Formation energy: theory against experiment

NaBrO3 (P213). Calculations give -0.466 eV/atom with revPBE, -0.818 eV/atom with DFT-LDA and -0.514 eV/atom with PBE0. Experiment gives -342.7 kJ/mol, or -0.7104 eV/atom (formation enthalpy, single crystal).

avogadrite (KBF4) (Pnma). Calculations give -3.173 eV/atom with HSE06 hybrid DFT, -3.254 eV/atom with r2SCAN meta-GGA and -3.052 eV/atom with DFT (PBEsol). In the lab it is -1886 kJ/mol, or -3.258 eV/atom (formation enthalpy, orthorhombic), -1881.5 kJ/mol, or -3.2501 eV/atom (formation enthalpy, 298 K) and -1887 kJ/mol, or -3.26 eV/atom (formation enthalpy, single crystal, 298 K, reaction calorimetry).

Tl2Te (C2/c). Calculations give -0.363 eV/atom with PBE0, -0.244 eV/atom with DFT (PBEsol) and -0.299 eV/atom with DFT (PBE). Measurements give -19.2 kcal/mol, or -0.278 eV/atom (formation enthalpy, 298 K) and -92 kJ/mol, or -0.318 eV/atom (formation enthalpy, 298 K).

alpha-P4S3 (Pnma). Calculations give -0.127 eV/atom with DFT (PBEsol), -0.169 eV/atom with r2SCAN meta-GGA and -0.166 eV/atom with DFT (PBE). Experiment gives -37 kcal/mol, or -0.229 eV/atom (formation enthalpy, 298 K), -53.5 kcal/mol, or -0.331 eV/atom (formation enthalpy, 298 K) and -224.6 kJ/mol, or -0.3325 eV/atom (formation enthalpy, 298 K).

AlB2-type MgB2 (P6/mmm). Calculations give -0.115 eV/atom with PBE0, -0.131 eV/atom with DFT (PBE) and -0.182 eV/atom with r2SCAN meta-GGA. In the lab it is -51.5 kJ/mol, or -0.178 eV/atom (formation enthalpy, calorimetry), -55.66 kJ/mol, or -0.1923 eV/atom (formation enthalpy, calorimetry) and -13.3 kcal/mol, or -0.192 eV/atom (formation enthalpy, 298 K).

rock-salt CaSe (Fm-3m). Calculations give -2.03 eV/atom with DFT (PBE), -2.324 eV/atom with r2SCAN meta-GGA and -2.212 eV/atom with HSE06 hybrid DFT. In the lab it is -364 kJ/mol, or -1.89 eV/atom (formation enthalpy, cubic) and -368.2 kJ/mol, or -1.908 eV/atom (formation enthalpy, B1, 298.15 K).

pyrite-type MnTe2 (Pa-3). Calculations give -0.514 eV/atom with HSE06 hybrid DFT, -0.528 eV/atom with PBE0 and -0.076 eV/atom with DFT-LDA. Measurements give -30 kcal/mol, or -0.434 eV/atom (formation enthalpy, 298 K), -124.7 kJ/mol, or -0.4308 eV/atom (formation enthalpy, powder, 298 K, EMF with liquid electrolyte), -123.4 kJ/mol, or -0.4263 eV/atom (formation enthalpy, cubic, 298 K) and -125.6 kJ/mol, or -0.4339 eV/atom (formation enthalpy).

InF3 (R-3c). Calculations give -2.659 eV/atom with HSE06 hybrid DFT, -2.677 eV/atom with DFT-LDA and -2.492 eV/atom with DFT (PBE). Experiment gives -1189.9 kJ/mol, or -3.0831 eV/atom (formation enthalpy, 298 K).

γ-Ni31Si12. Calculations give -0.572 eV/atom with DFT-LDA, -0.488 eV/atom with DFT (PBE) and -0.466 eV/atom with r2SCAN meta-GGA. Experiment gives -1850 kJ/mol, or -0.4459 eV/atom (formation enthalpy).

huntite CaMg3(CO3)4. Calculations give -2.089 eV/atom with DFT (PBE), -2.264 eV/atom with r2SCAN meta-GGA and -2.31 eV/atom with r2SCAN+rVV10. Experiment gives -4529.6 kJ/mol, or -2.3473 eV/atom (formation enthalpy, huntite, 298.15 K).

MnTe2 (Pa-3). Calculations give -0.117 eV/atom with DFT (PBEsol), -0.189 eV/atom with MACE-MPA-0 (machine-learned potential) and -0.099 eV/atom with rev-vdW-DF2. In the lab it is -124.7 kJ/mol, or -0.4308 eV/atom (formation enthalpy, powder, 298 K, EMF with liquid electrolyte) and -125.6 kJ/mol, or -0.4339 eV/atom (formation enthalpy).

LiCu2O2 (Pnma). Calculations give -1.172 eV/atom with r2SCAN+U, -1.105 eV/atom with r2SCAN meta-GGA and -1.138 eV/atom with r2SCAN+rVV10. In the lab it is -555.8 kJ/mol, or -1.152 eV/atom (formation enthalpy, powder, 298 K, HCl solution calorimetry at room temperature).

Co (Fm-3m). Calculations give 0 eV/atom with r2SCAN meta-GGA, 0.016 eV/atom with DFT (PBE) and 0 eV/atom with r2SCAN+rVV10. In the lab it is 0.11 kcal/mol, or 0.00477 eV/atom (formation enthalpy, β, fcc, 298 K, relative to α hexagonal Co).

LaZn11 (I41/amd). Calculations give -0.244 eV/atom with revTPSS and -0.268 eV/atom with r2SCAN meta-GGA. Experiment gives -257 kJ/mol, or -0.222 eV per atom (formation enthalpy, give or take 0.024, at 298 K, by solution calorimetry in tin).

distorted rutile CrF2. Calculations give -2.853 eV/atom with PBE+U and -2.212 eV/atom with DFT (PBE). Experiment gives -181 kcal/mol, or -2.616 eV/atom (formation enthalpy, single crystal, 298 K), -778 kJ/mol, or -2.69 eV/atom (formation enthalpy, 298 K) and -780.7 kJ/mol, or -2.697 eV/atom (formation enthalpy, 298.15 K, critical assessment of measured equilibria).

Ba(NO2)2·H2O (P65). Calculations give -1.123 eV/atom with r2SCAN meta-GGA. In the lab it is -1065 kJ/mol for Ba(NO2)2(H2O), or -1.104 eV/atom (formation enthalpy, 298.15 K).